Calculated properties

Formula	Space group	System	Theory	Remark	Result	experiment
GaAuPd2Sc4	R-3m	(10-10)-oriented surface, t_film = 4.0 Å	DFT-PBEsol	-	calculated band gap 0.00 eV	-
InSc2N3	P4/nmm	(100)-oriented surface, t_film = 9.6 Å	hybrid DFT (HSE06)	-	ionisation energy 3.97 eV	-
PtNiCu3	Imm2	(010) surface, 7.0 Å film	DFT-PBEsol	-	calculated band gap 0.00 eV	-
BaSrRhGe	R3m	Hf substituting for Sr, 1 in 7	DFT (r2SCAN)	-	lattice constant a 4.347 angstrom; lattice parameter c 25.65 angstrom; average of the 6 shortest interatomic distances from the doping site 2.746 angstrom; relative variation of the volume per atom -0.732 %	-
UCs2I5Br	I4mm	-	DFT (r2SCAN)	doubtful: the gap is so narrow that the bands may be inverted	directional harmonic mean hole mass ⟨1/mh*⟩⁻¹ 1.664 m0	-
Zn4Cd4Se7Te	Pm	Al(Zn) (site 4 of 4), 1/8 substitution	hybrid DFT (HSE06)	-	calculated width of the largest electronic gap close to EF 1.292 eV; calculated electronic gap between occupied and empty levels 0.000 eV	-
GaIr2W	P4/mmm	(110)-oriented surface, t_film = 4.0 Å	hybrid DFT (HSE06)	-	WF 4.87 eV	-
Ta2Ti3Zr3N2	Fmmm	-	hybrid DFT (HSE06)	-	E_form -0.73 eV atom⁻¹	-
chalcopyrite GaAgSe2	I-42d	Na(Ag), 1/10 substitution	hybrid DFT (HSE06)	-	calculated width of the largest electronic gap close to EF 1.497 eV; calculated electronic gap between occupied and empty levels 1.497 eV	undoped GaAgSe2 (I-42d): band gap 1.8 eV (powder, optical band gap)
AuRuTi2	P4/mmm	(110)-oriented surface, t_film = 6.4 Å	HSE12s+SOC	-	calculated band gap 0.00 eV	-
Cu3Si2	R-3m	-	DFT (r2SCAN)	-	N(E) within ~0.2 eV of EF 0.239 states/eV per atom	-
BiIn2Se4	Imma	-	DFT (r2SCAN)	-	E_form -0.51 eV atom⁻¹	-